Calculated properties

formula  symmetry  case  method  remark  result  lab value
La₂Cu₂O₅  No. 55  vanadium on the La site, 1/8 substitution  r²SCAN  -  density of states within about 0.4 eV of the Fermi level 0.265 states/eV per atom  -
Hf₄NbMoN₆  No. 38  -  AM05  -  density of states within about 0.4 eV of the Fermi level 0.328 states/eV per atom  -
Fe₄CoPdNi₂  No. 6  neutral vacant Pd site (next to 2 Co, 8 Fe and 3 Pd), supercell size: 48 atoms  PBEsol  -  density of states within about 0.4 eV of the Fermi level 0.876 states/eV per atom; spin polarisation near the Fermi level -55.55 %; net spin moment of the cell 84.86 μB; largest spin moment on one atom 2.844 μB  -
PtZn₃  No. 139  Ir on the Pt site, 1/9 substitution  r²SCAN  -  density of states within about 0.4 eV of the Fermi level 0.225 states/eV per atom  -
Hf₂Fe₂Cu  No. 15  -  HSE06  -  density of states within about 0.4 eV of the Fermi level 0.477 states/eV per atom  -
ordered Ba₀.₅Sr₀.₅Ta₀.₅Nb₀.₅O₃  No. 216  -  LDA  -  density of states within about 0.4 eV of the Fermi level 0.250 states/eV per atom  -
A15 Mo₃Ge  No. 223  -  PBEsol  -  density of states within about 0.4 eV of the Fermi level 0.506 states/eV per atom  -
Ag₃Al₅  No. 10  neutral Al on the Ag site (next to 5 Ag and 7 Al), supercell size: 32 atoms  PBEsol  -  density of states within about 0.4 eV of the Fermi level 0.311 states/eV per atom  -
Cu₃AsS₄  No. 215  -  MN12-L  -  density of states within about 0.4 eV of the Fermi level 0.294 states/eV per atom  -
MnSe  No. 166  -  LDA  not the ground state  density of states within about 0.4 eV of the Fermi level 0.672 states/eV per atom; spin polarisation near the Fermi level -4.84 %; largest spin moment on one atom 4.236 μB  -
Ti2CrMoC4  P-1  neutral Ti-on-Cr antisite, 32-atom cell  PBEsol  -  density of states within about 0.4 eV of the Fermi level 0.388 states/eV per atom; spin polarisation near the Fermi level 0.73 %; net spin moment of the cell 0.909 μB; largest spin moment on one atom 0.859 μB  -
PtCoO₂  No. 166  -  PBEsol  -  density of states within about 0.4 eV of the Fermi level 0.251 states/eV per atom  -
VMo5Ge2  P-4m2  neutral V-on-Mo antisite (next to 4 Ge, 8 Mo and 2 V), 32-atom cell  PBEsol  -  density of states within about 0.4 eV of the Fermi level 0.509 states/eV per atom  -
NiZnAs  P4/nmm  neutral Ni interstitial, 24-atom cell  PBEsol  -  density of states within about 0.4 eV of the Fermi level 0.459 states/eV per atom  -
Zr2Pd9Ga  P4/mmm  Hf substituting for Zr, 1 in 4  optB88-vdW  -  density of states within about 0.4 eV of the Fermi level 0.338 states/eV per atom  -
D03 Fe₃Ge  -  -  PBEsol  -  density of states within about 0.4 eV of the Fermi level 0.882 states/eV per atom; spin polarisation near the Fermi level 1.10 %; largest spin moment on one atom 2.567 μB  Fe3Ge (Pm-3m): ordered moment = 2.2 μB (for Fe, by magnetisation measurements)